DFT results

We ran HSE06 on orthorhombic GeSc$_2$SeTe$_3$ (space group Imm2, #44) ((100) in-plane biaxial strain of +1.5%) and found that its calculated smallest valence-to-conduction band gap at the same k-point is 1.122 eV.
We ran LDA (VWN) on trigonal GeBiSb$_3$S$_7$ (space group P3m1, #156) and found that its reciprocal of the direction-averaged inverse hole effective mass is 0.374 mₑ.
When rhombohedral ordered Ge$_{0.6}$Si$_{0.4}$ (space group R3m, #160) ((0001) in-plane biaxial strain of -1.6%) is calculated with LDA, the average electron effective mass is 0.25 mₑ.
When tetragonal ordered Ga$_{0.5}$Al$_{0.5}$P (space group P-4m2, #115) (lattice fixed to that of InAlP$_2$) is calculated with RPBE, the average electron effective mass is 0.11 mₑ.
When trigonal ordered Ga$_{0.5}$Al$_{0.5}$As (space group P3m1, #156) ((0001) in-plane biaxial strain of +2.4%) is calculated with LAK, the volume is 24.7 Å3/atom.
We ran optB88-vdW on Ti7C2N5 (space group C2/m) (C2/m order with 52% unlike pairs) and found that its DOS within ~0.4 eV of E$_F$ is 0.353 states/eV per atom.
We ran GGA-PBEsol on tetragonal Sn$_3$Sr$_2$BaO$_9$ (space group P4/mmm, #123) ((001) biaxial strain, ε$_∥$ = +1.6%, ε$_⊥$ = 0) and found that its elastic strain energy is 7.313 meV atom⁻¹ and its average in-plane normal stress (+ tensile, − compressive) is 5.519 GPa.
We ran GGA-PBEsol on Pb2SSe (space group R-3m) (at 1.5 GPa) (remark: doubtful: the gap is so narrow that the bands may be crossed or inverted) and found that its calculated electronic band gap is 0.09 eV. In the lab, PbS0.5Se0.5 (alloy, Fm-3m) at ambient pressure shows a band gap of 0.33 eV (300 K).
We ran HSE06@PBE on Sn3Ge3N8 (space group C2) (+1% uniaxial strain along [100]) and found that its calculated smallest valence-to-conduction band gap at the same k-point is 1.859 eV.
When tetragonal In$_2$KCP (space group P4mm, #99) is calculated with GGA-PBE, the volume is 26.3 Å3/atom.
When Lu2InGaO6 (space group P-6m2) is calculated with HSE06@PBE, the calculated smallest valence-to-conduction band gap at the same k-point is 4.310 eV.
When tetragonal ordered Mg$_{0.5}$Zn$_{0.5}$O (space group P-4m2, #115) ((001) in-plane biaxial strain of +1.5%) is calculated with r²SCAN (remark: without LO-TO splitting), the highest Γ-point phonon frequency is 540 cm⁻¹.
We ran PET-OMAD-S (machine-learned potential) on orthorhombic ordered Hf$_{0.5}$Zr$_{0.5}$O$_2$ (space group Pmmn, #59) ((001) in-plane biaxial strain of -1.5%) and found that its volume is 10.7 Å3/atom.
We ran HSE06@PBE on orthorhombic ordered Ga$_{0.5}$Al$_{0.5}$N (space group Pmn2$_1$, #31) ((001) biaxial strain, ε$_∥$ = +1.6%, ε$_⊥$ = 0) and found that its calculated smallest valence-to-conduction band gap at the same k-point is 3.809 eV.
When orthorhombic Al$_2$GaN$_3$ (space group C222, #21) ((100) in-plane biaxial strain of +2%) is calculated with r²SCAN, the cell parameter a is 4.316 Å, the unit-cell parameter b is 13.51 Å, the cell parameter along the c axis is 4.500 Å, the theoretical density is 4.196 g/cm3, the avg. NN distance r$_{NN}$ is 1.912 Å and the shortest bond length from N to its first coordination sphere is 1.899 Å.
When CSi2O6 (space group C2) is calculated with MACE-MPA-0 (machine-learned potential), the volume is 10.7 Å3/atom.
When AuSbAsCl (space group P3m1) (at 2 GPa) is calculated with GGA-PBE, the volume is 22.9 Å3/atom.
We ran GGA-PBEsol on a freestanding sheet of ScSbSe$_2$Te and found that its calculated smallest valence-to-conduction band gap at the same k-point is 0.867 eV.
When orthorhombic CoIrFe$_2$ (space group Cmmm, #65) is calculated with GGA-PBEsol, the DOS within ~0.2 eV of E$_F$ is 0.865 states/eV per atom, the spin polarisation in the vicinity of the Fermi level is -14.33 % and the largest atomic spin magnetic moment is 2.645 μ_B.
We ran LAK on a freestanding sheet of MoSSe (in-plane ε$_{xx}$ = ε$_{yy}$ = +3%) (remark: doubtful) and found that its IP is 5.48 eV.
We ran r²SCAN on monoclinic CrLiO$_2$ (space group C2/m, #12) and found that its largest atomic spin magnetic moment is 2.775 μ_B. In the lab, CrLiO2 (R-3m) shows an ordered moment of 2.68 μB (for Cr, neutron diffraction).
When YAl3N4 (space group Cmmm) is calculated with GGA-PBE, the cell parameter a is 6.147 Å, the unit-cell parameter b is 8.580 Å, the cell parameter along the c axis is 3.085 Å, the theoretical density is 4.611 g/cm3 and the avg. NN distance r$_{NN}$ is 2.096 Å.
When 1T-CrTe$_2$ is calculated with rVV10, the DOS within ~0.2 eV of E$_F$ is 0.529 states/eV per atom, the mean magnitude of the group velocity on the Fermi surface is 5.029 10⁵ m/s, the spin polarisation in the vicinity of the Fermi level is 45.32 % and the largest atomic spin magnetic moment is 2.670 μ_B.
When monoclinic AlGaO$_3$ (space group Cm, #8) ((001) in-plane biaxial strain of -1%) is calculated with GGA-PBE, the reciprocal of the direction-averaged inverse hole effective mass is 3.229 mₑ, the elastic strain energy is 2.431 meV atom⁻¹ and the average in-plane normal stress (+ tensile, − compressive) is -3.461 GPa.